Simulation summary

Within LDA, monoclinic Be2 Cl6 Mg1 (C2) is found to have a 1/α at 30.4 nm (TDDFT) of 344.6 nm, a 1/α at 58.4 nm (TDDFT) of 11.3 nm, a TDDFT reflectance at 30.4 nm of 0.29 %, a TDDFT reflectance at 58.4 nm of 9.0 % and an attenuation length at λ = 30.4 nm normalized to its value at λ = 58.4 nm of 30.5.

K6CoSe4 (P63mc) was studied in r2SCAN+rVV10, where its calculated Eg^dir equals 1.63 eV.

tetragonal Br1 F1 Tl2 (I4/mcm) was studied in HSE06, where its calculated VBM–CBM gap equals 2.62 eV.

Within r2SCAN, double perovskite Ba2MgTeO6 is found to have a high-frequency dielectric constant ε∞ (r2SCAN) of 3.75.

tetragonal Be1 Li1 P1 (P4/nmm) was studied in r2SCAN+rVV10, where its E_f equals -0.66 eV/atom.

tetragonal Al4 Ti1 (I4/m) was studied in r2SCAN, where its calculated VBM–CBM gap equals 0.00 eV.

orthorhombic Au2 Ca1 (Imma) was studied in r2SCAN, for the best-conducting or the mean polarisation, where its lowest plasmon energy (best-conducting or mean polarization) equals 8.14 eV.

Within r2SCAN+rVV10, monoclinic Hg3 O10 Se1 Te2 (P2_1) is found to have a volume per atom of 15.0 Å^3/atom.

Within HSE06, triclinic Ba1 S2 Sb2 Se2 (P-1) is found to have a calculated VBM–CBM gap of 0.81 eV.

Within PBEsol, orthorhombic B7 F6 Y6 (Amm2) (compare: mixture) is found to have a V0 (PBEsol) of 13.13 Å^3/atom and a PBEsol formation enthalpy ΔHf at 0 K of -2.017 eV/atom.

hexagonal Cd1 Pt1 Th1 (P-62m) was studied in r2SCAN, where its charge-current spin polarization Pj (majority spin positive) equals 0.0 %, its lowest intraband plasma frequency over all polarization directions equals 3.63 eV, its ħω_p (largest principal component) equals 4.48 eV, its ρλ product equals 15.1 10⁻¹⁶ Ω m², its best-axis resistivity scaling figure of merit ρ0 × λ equals 11.7 10⁻¹⁶ Ω m² and its ρ × λ (worst-case axis) equals 17.6 10⁻¹⁶ Ω m².

rhombohedral As1 In1 Mn1 Se1 (R3m) was studied in r2SCAN, where its maximum magnetic moment on an individual atom equals 4.28 μB, its magnetic polarization J equals 0.00 T and its energy of the lowest non-ferromagnetic order relative to the ferromagnetic state equals -60 meV per magnetic atom.

CdNiF6 (R-3) was studied in r2SCAN+U, where its volume per atom equals 10.9 Å^3/atom.

Ta2WB2 (P4/mbm) was studied in r2SCAN, where its magnetic moment per atom equals 0.00 μ_B/atom.

cubic Cs3 F6 In1 (Fm-3m) was studied in r2SCAN, where its magnetic moment per atom equals 0.00 μ_B/atom.

Hg3Al2S2Br4 (P-1) was studied in r2SCAN+rVV10, where its crystallographic density Dx equals 5.64 g/cc, its energy relative to competing phases equals -9 meV atom⁻¹ and its atomisation energy per atom equals 2.86 eV/atom.

rhombohedral MoSeS (molybdenum sulfoselenide) (R3m) (temperature: 300, bands: hse06, carriers: holes, doping: 19) was studied in derived from HSE06+D3 and from r2SCAN's bands fitted to HSE06's (with spin-orbit coupling), where its calculated E_gap with SO coupling equals 1.09 eV. Measurements on MoSeS (P3m1) find an optical gap of 1.68 eV (film, 1 layer, photoluminescence).

trigonal Ag1 Cl6 In1 Mg1 (P312) was studied in r2SCAN, where its effective hole mass mh* along the direction of largest mass equals 2.98 m_e, its vertical energy spacing from the valence band edge to the next band below equals 0.00 eV, its minimum CB to CB+1 separation ΔE_min around the CBM equals 2.10 eV, its smallest separation ΔE_min to the next band for near-edge hole states equals 0.00 eV and its r²SCAN mean in-plane hole mass equals 2.98 m_e.

La2SbH3 (P-3m1) (temperature: 300, bands: hse06, carriers: holes, doping: 19) was studied in r2SCAN's bands fitted to HSE06's (with spin-orbit coupling), where its Eg used (HSE06+SOC) equals 1.07 eV.

Within r2SCAN, tetragonal K2 Mg1 Pd2 (P4/nmm) (wavelength: 633, thickness: 10) is found to have a CIELAB b* of 6, a C* (CIE L*C*h) of 6, a solar-weighted absorptance of a planar surface of 38 %, a luminous transmittance in daylight (10 nm film) of 61 %, a hyperbolic bandwidth of 0.00 eV and an absolute reflectance anisotropy between polarizations at 633 nm of 6 points.

Within r2SCAN, orthorhombic KHCO2 (potassium methanoate) (Imm2) is found to have a magnetic moment per atom of 0.00 μ_B/atom.

Within r2SCAN, AgAuSb2 (P-3m1) is found to have a calculated VBM–CBM gap of 0.00 eV.

Within r2SCAN, cubic Al1 H1 Zr3 (Pm-3m) is found to have a volume per atom of 17.1 Å^3/atom.

karrooite (MgTi2O5) (Cmcm) was studied in r2SCAN+rVV10, where its volume per atom equals 11.3 Å^3/atom. Measurements on it find a volume of 11.37 Å³/atom (diffraction).

tetragonal Al1 As4 Cu1 Si2 (I-4) was studied in HSE06, where its calculated VBM–CBM gap equals 1.43 eV.

Ba2TaSbO6 (R3) was studied in HSE06, where its magnetic moment per atom equals 0.00 μ_B/atom.

Within r2SCAN, tetragonal La1 Ni2 P2 (I4/mmm) is found to have a volume per atom of 16.0 Å^3/atom. Experiment gives it a volume of 15.47 Å³/atom (diffraction).

tetragonal Ba1 F1 Na1 Te1 (P4/nmm) (element: Na) was studied in a learned potential, harmonic, on a structure that the potential relaxed and DFT didn't, where its lowest Γ-point optical phonon frequency from a machine-learned potential (negative if imaginary) equals 66 cm⁻¹, its highest zone-centre mode wavenumber from an ML force field neglecting LO/TO splitting equals 273 cm⁻¹, its MLIP-predicted frequency of the softest cell-doubling mode (negative for an unstable mode) equals 32 cm⁻¹, its most negative phonon frequency (MLIP, 0 if no imaginary modes) equals 0 cm⁻¹, its maximum phonon frequency (machine-learning potential) equals 312 cm⁻¹ and its first moment of the normalised phonon DOS from a machine-learned potential equals 141 cm⁻¹.

monoclinic Bi2 O5 Te1 (Cm) was studied in r2SCAN+rVV10, where its E_f equals -1.29 eV/atom.

tetragonal Cu1 P1 S4 Zn1 (I-4) (temperature: 300, doping: 19) was studied in r2SCAN's bands with HSE06's correction to the gap (without spin-orbit coupling), where its calculated band gap of the band structure used (negative for band overlap) equals 3.33 eV.

Within r2SCAN, cubic Co2 Fe1 Si1 (Fm-3m) is found to have a volume per atom of 11.0 Å^3/atom.

rhombohedral Bi2 Pb1 Po4 (R-3m) was studied in HSE06, where its calculated Eg^dir equals 0.25 eV.